First-principles data

sodium iron chromium oxide (Na2FeCr3O8) (C2/m, no. 12) | PBE+U | volume: 12 Å^3/atom
indium gallium phosphide (In2GaP3) (Imm2, no. 44), applied [010]–[100] shear of +3.38% | HSE06@PBE | theoretical Eg^dir: 1.575 eV
4H-silicon carbide, +0.75% (0001) biaxial strain | GW (G0W0@PBE) | theoretical Eg^dir: 4.285 eV [measured: unstrained SiC (3C, F-43m): smallest direct gap 6.0 eV (298 K)]
magnesium niobate (P42/mnm, no. 136), under biaxial strain of -1.5% in the (001) plane, other dimensions fixed | GGA-PBE | theoretical energy gap: 2.3 eV [measured: unstrained MgNb2O6 (Pbcn): optical gap 4.2 eV (single crystal, 15 K, optical absorption edge)]
RbV3O8 (P21/m) | PBE+U | volume: 15 Å^3/atom
PbGeSSe (Pmc21, no. 26) | GGA-PBEsol | directionally averaged hole effective mass (harmonic mean): 0.826 m₀
potassium barium iron arsenide (KBaFe4As4) (C2/m, no. 12) | GGA-PBEsol | magnetic moment: 0.2 μ_B/atom
BiSbTe4 (P-6m2, no. 187) | PBE+D3(BJ) | ρ: 7.502 g/cc | mean nearest-neighbour (NN) spacing: 3.114 Å | a-axis length: 4.058 Å | unit-cell parameter c: 13.05 Å | mean bond length between the Sb site and its 6 nearest neighbours: 3.084 Å
ordered Sn0.5Ge0.5O2 (P21/c, no. 14), -1% (001) biaxial strain | GGA-PBEsol | longest Ge bond length in the first coordination shell: 1.940 Å | out-of-plane strain normal to (001): 0.770 %
ordered In0.25Ga0.75Se (P3m1, no. 156) | PBE+D3(BJ) | C13: 11.93 GPa | C33: 35.80 GPa | C44: 10.20 GPa | Poisson's ratio (Voigt–Reuss–Hill average): 0.252
Mn-Fe-Ni compound MnFeNi (Imm2, no. 44), under biaxial strain of +2.4% in the (001) plane, other dimensions fixed | vdW-DF-cx (remark: doubtful: the average over energy may be far from the value at the Fermi level itself, and can even change the other way) | average DOS within approximately ±0.2 eV of the Fermi level: 1.528 states/eV per atom
hafnium ditelluride (P-3m1, no. 164), +2.4% [0001] uniaxial strain | PBE+D3(BJ) | mean strain normal to the load axis: -0.289 %
GdRu4Sb12 (Im-3) | PBE+U | magnetic moment: 0.4 μ_B/atom
titanium orthosilicate (F-43m, no. 216) | PBE0 | theoretical Eg^dir: 6.746 eV
rocksalt germanium selenide | LDA | G_Hill: 50.24 GPa | Young's modulus (Voigt–Reuss–Hill average): 121.7 GPa | C11: 196.6 GPa | C12: 7.10 GPa | C44: 31.91 GPa | Poisson's ratio (Voigt–Reuss–Hill average): 0.211
Ga2PSb (P3m1), on the lattice of In2PSb | LDA | minimum optical phonon frequency ω_min at the Γ point (imaginary modes negative): 62.04 cm^-1